| formula | symmetry | system | measured | functional | remark | average volume per atom [Å3/atom] |
|---|---|---|---|---|---|---|
| H8HfTiV4 | I-4 | at 4 gigapascals | - | r2SCAN | - | 7.6 |
| CSi5 | P-6m2 | +0.5% biaxial strain in the (0001) plane | - | Tersoff (force field) | - | 16.5 |
| beta-yttrium disilicate | C2/m | uniaxial [001] strain of -0.5% | unstrained Y2Si2O7 (C2/m): volume 12.92 Å³/atom (280 K, diffraction) | PBE | - | 13.3 |
| O6Sr2TiZr | Amm2 | at 6 gigapascals | - | PET-OMat-S (machine-learned potential) | - | 13.1 |
| B2FeMo | Pmc21 | +2% (100) biaxial strain | - | PBEsol | - | 9.4 |
| CoGe4Ni2Pd | Pm | - | - | PBEsol | - | 13.7 |
| CdO6Si2Zn | R3 | - | - | r2SCAN | - | 9.8 |
| MoS8TiW2 | P3m1 | uniaxial [11-20] strain of -3% | - | GFN1-xTB (tight binding) | - | 16.7 |
| Fe2Mn | P-3m1 | -1.5% (0001) biaxial strain | - | MACE-MPA-0 (machine-learned potential) | - | 10.8 |
| O8Tl3V4 | Pmmn | - | - | PBE+U | - | 15.0 |
| AuMnSb | P4/nmm | - | AuMnSb (F-43m): volume 21.58 Å³/atom (diffraction) | MACE-MPA-0 (machine-learned potential) | - | 20.1 |
| AuFeTe2 | P-3m1 | - | - | PBE | - | 21.6 |
| Sr2PbSnO6 | Fm-3m | - | - | MACE-MPA-0 (machine-learned potential) | - | 14.8 |
| Ga4Al2N5P | P3m1 | - | - | r2SCAN | - | 12.4 |
| C4Si | R3m | +2% (0001) biaxial strain | - | PBE | - | 7.9 |
| 4H-SiC | P63mc | +1.6% uniaxial strain along [1-100] | unstrained SiC (R3m): volume 10.33 Å³/atom (diffraction) | PBEsol | - | 10.5 |
| NbO5Ta | P21/m | -1.5% (001) biaxial strain | - | PET-MAD-S 1.6 (machine-learned potential) | - | 13.7 |
| Fe2PtNi | P3m1 | - | - | PBEsol | doubtful | 12.4 |
| AlO6Sb2Ti | Pmm2 | at 5 gigapascals | - | PBE | doubtful: it relaxed to a cell whose proportions differ from the given one's by over 8% | 11.8 |
| C2WZr | Pmm2 | - | - | LDA | - | 11.5 |
| ordered Ge0.4Si0.6 | R3m | +1.2% (0001) biaxial strain | - | Tersoff (force field) | - | 21.4 |
| Ge3As4 | P63/m | - | - | PBEsol | - | 26.3 |
| Pb2W | P6222 | - | - | EAM (force field) | doubtful: it relaxed to a cell whose proportions differ from the given one's by over 8% | 25.9 |
| CaO12PbSb4 | P-31m | uniaxial [1-100] strain of -1% | - | PET-MAD-S 1.6 (machine-learned potential) | - | 14.1 |
| wurtzite GaN | P63mc | - | volume 11.52 Å³/atom (diffraction) | LDA | - | 11.2 |
| ordered Zr0.5Ti0.5S2 | P-3m1 | -2.4% (0001) biaxial strain | - | PBE+D3(BJ) | - | 19.1 |
| CNZr2 | R-3m | - | - | r2SCAN | - | 12.6 |
| CoCu | P-6m2 | -1.6% (10-10) biaxial strain | - | CHGNet 0.3.0 (machine-learned potential) | - | 11.2 |
| BaBiNa | P-62m | +2.25% (0001) biaxial strain | unstrained BaBiNa (P-62m): volume 36.16 Å³/atom (diffraction) | SevenNet-0 (machine-learned potential) | - | 39.4 |
| ordered Sc0.5Al0.5N | P4/mmm | - | - | PBE | - | 10.2 |
| IrRh2Sn | I4/mmm | - | - | PBEsol | - | 15.1 |
| Ba2HfO6Zr | P4/mmm | at 3 gigapascals | - | PBEsol | - | 14.2 |